Task: estimate the HSE06@PBE result for a sheet of Al2BN3.
Answer: conduction band minimum below the vacuum level 1.81 eV

Task: estimate the HSEsol result for a 2D sheet of Hf1 Pt1 S1 Se3 (Cm) (2 monolayers) (remark: doubtful).
Answer: conduction band minimum below the vacuum level 4.76 eV

Task: estimate the PBEsol+D3 result for an As1 Cd1 Cl1 Mg1(11-20) slab (P3m1) (t_film = 6.6 Å).
Answer: conduction band minimum below the vacuum level 4.34 eV

Task: estimate the DFT (PBEsol) result for an α-LiBO2(010) slab (t_film = 8.7 Å).
Answer: conduction band minimum below the vacuum level 1.13 eV

Q: What does HSEsol give for a 2D sheet of epsilon-InSe (2 monolayers)?
A: The conduction band minimum below the vacuum level is 4.42 eV.
Measurements on InSe (layered, R3m) find an electron affinity of 4.45 eV (few layers).

Task: estimate the DFT (PBE) result for a 2D sheet of Ge1 S2 Se6 Sn3 (remark: doubtful).
Answer: conduction band minimum below the vacuum level 5.35 eV

Q: What does HSE06@PBE give for the (110) surface of BeZnO2 (I-42d) (9.1 Å film)?
A: The conduction band minimum below the vacuum level is 3.32 eV.

Q: What does HSE06@PBE give for an ordered In0.5Al0.5Sb(11-20) slab (P3m1) (t_film = 4.5 Å)?
A: The conduction band minimum below the vacuum level is 3.50 eV.